Calculated properties

Formula	Symmetry	System	Method	Remark	Result	measured
(100)-oriented tetragonal PtAu4Ag4 surface	I4/mmm	8.5 Å film	SOGGA	-	density of states within about 0.2 eV of the Fermi level 0.306 states/eV per atom	-
(11-20)-oriented rhombohedral AgCuZn2 surface	R-3m	8.2 Å film	SOGGA	doubtful	density of states within about 0.2 eV of the Fermi level 0.300 states/eV per atom	-
(101)-oriented tetragonal PdAgSn4 surface	P4/mmm	3.8 Å film	DFT-PBEsol	doubtful	density of states within about 0.2 eV of the Fermi level 0.556 states/eV per atom	-
(110)-oriented cubic NbCr surface	Pm-3m	4.3 Å film	DFT-HSE06	-	density of states within about 0.2 eV of the Fermi level 0.807 states/eV per atom; spin polarisation near the Fermi level -22.79 %; largest spin moment on one atom 3.038 μB	-
Ba2PtGa	R3m	(11-20) surface, 4.5 Å film	MVS	-	density of states within about 0.2 eV of the Fermi level 0.665 states/eV per atom	-
(001)-oriented monoclinic SrY2Ni4Ga2 surface	C2/m	7.8 Å film	DFT-HSE06	doubtful	density of states within about 0.2 eV of the Fermi level 0.518 states/eV per atom	-
(100)-oriented tetragonal Y2ScAu2 surface	P4/mbm	11.9 Å film	N12	-	density of states within about 0.2 eV of the Fermi level 1.251 states/eV per atom	-
(0001)-oriented hexagonal Mg2Ga surface	P63/mmc	14.4 Å film	WC	-	density of states within about 0.2 eV of the Fermi level 0.397 states/eV per atom	-
(010)-oriented monoclinic Ti4Mo3 surface	Cm	7.9 Å film	DFT-PBEsol	-	density of states within about 0.2 eV of the Fermi level 1.237 states/eV per atom	-
(001)-oriented cubic Al5S8 surface	F-43m	4.9 Å film	DFT-r2SCAN	-	density of states within about 0.2 eV of the Fermi level 0.403 states/eV per atom	-
(001)-oriented triclinic Ni2SeTe2 surface	P-1	5.0 Å film	DFT (LDA)	-	density of states within about 0.2 eV of the Fermi level 0.973 states/eV per atom	-
La3RhAg2In3	P-62m	-	r2SCAN+SOC	-	density of states within about 0.2 eV of the Fermi level 0.892 states/eV per atom	-
(010)-oriented monoclinic La3Pt2Ge4 surface	C2/m	6.5 Å film	DFT-HSE06	-	density of states within about 0.2 eV of the Fermi level 0.458 states/eV per atom	-
BaSr2In3	-	slab model of the (101) surface, about 8 Å thick ({310} on the underlying cubic axes), with Tl for the outermost In	DFT-r2SCAN	-	density of states within about 0.2 eV of the Fermi level 0.637 states/eV per atom	-
Ni4Cu	I4/m	-	DFT-HSE06	doubtful: the cells may be in different spin or electronic states, so their differences needn't come from the stated change	density of states within about 0.2 eV of the Fermi level 0.370 states/eV per atom; spin polarisation near the Fermi level -42.70 %; largest spin moment on one atom 0.845 μB	-
(0001)-oriented hexagonal Ag3Te surface	P63/mmc	7.1 Å film	r2SCAN+SOC	-	density of states within about 0.2 eV of the Fermi level 0.273 states/eV per atom	-
CaIr2Sn2	P4/nmm	(110) surface, 6.5 Å film	r2SCAN+rVV10	-	density of states within about 0.2 eV of the Fermi level 0.495 states/eV per atom	-
(11-20)-oriented trigonal CoPdNi2 surface	P3m1	5.1 Å film	DFT-PBEsol	-	density of states within about 0.2 eV of the Fermi level 1.485 states/eV per atom; spin polarisation near the Fermi level -78.54 %; largest spin moment on one atom 2.003 μB	-
CoNi	C2/m	-	PBEsol+SOC	-	density of states within about 0.2 eV of the Fermi level 1.086 states/eV per atom; largest spin moment on one atom 1.640 μB; largest orbital moment on one atom, in size 0.068 μB	CoNi (alloy, Fm-3m): ordered moment = 1.8 μB (for Co, neutron diffuse scattering)
HfNi3Zn2	P-3m1	(10-10) surface, 3.6 Å film	DFT-PBEsol	-	density of states within about 0.2 eV of the Fermi level 0.469 states/eV per atom	-
(001)-oriented orthorhombic ScNiAl2 surface	Cmcm	13.3 Å film	GAM	-	density of states within about 0.2 eV of the Fermi level 0.645 states/eV per atom	-
(001)-oriented tetragonal Pt2Ni surface	I4/mmm	5.5 Å film	DFT-PBEsol	-	density of states within about 0.2 eV of the Fermi level 1.433 states/eV per atom; spin polarisation near the Fermi level -33.06 %; largest spin moment on one atom 0.850 μB; orbital moment of the most magnetic element 0.045 μB	-
(11-20)-oriented rhombohedral MgScS2 surface	R-3m	10.8 Å film	mBEEF	-	density of states within about 0.2 eV of the Fermi level 0.632 states/eV per atom	-
monoclinic ScIBr	P21/m	two-dimensional crystal, 1 layer	DFT-r2SCAN	doubtful: the cells may differ in a second way, such as a distortion that only some of them made, so their differences needn't come from the stated change	density of states within about 0.2 eV of the Fermi level 0.751 states/eV per atom	-
hexagonal Au5Cu	P-62m	-	r2SCAN-L	-	density of states within about 0.2 eV of the Fermi level 0.297 states/eV per atom	-
(110)-oriented tetragonal Mg4Pd5Au surface	P4/mmm	9.1 Å film	r2SCAN+rVV10	doubtful	density of states within about 0.2 eV of the Fermi level 0.354 states/eV per atom	-
CoPt3	-	(111) film, about 11 Å thick, with Ti for the outermost Co	DFT (LDA)	-	density of states within about 0.2 eV of the Fermi level 1.478 states/eV per atom; spin polarisation near the Fermi level -30.55 %; largest spin moment on one atom 1.928 μB	-
orthorhombic MgIn3Sn2	Cmmm	-	r2SCAN+SOC	-	density of states within about 0.2 eV of the Fermi level 0.424 states/eV per atom	-
monoclinic HfZrTa2Se8	C2/m	two-dimensional crystal, 1 layer	BEEF-vdW	-	density of states within about 0.2 eV of the Fermi level 0.391 states/eV per atom	-
(010)-oriented orthorhombic lithium ozonide surface	Imm2	5.0 Å film	DFT-PBEsol	-	density of states within about 0.2 eV of the Fermi level 0.191 states/eV per atom	-
(100)-oriented tetragonal BaCu2GaS4 surface	I-42m	12.7 Å film	DFT-PBEsol	-	density of states within about 0.2 eV of the Fermi level 0.749 states/eV per atom	-
rhombohedral Sc4RhPd2Ag	R-3m	-	optB88-vdW	-	density of states within about 0.2 eV of the Fermi level 0.638 states/eV per atom	-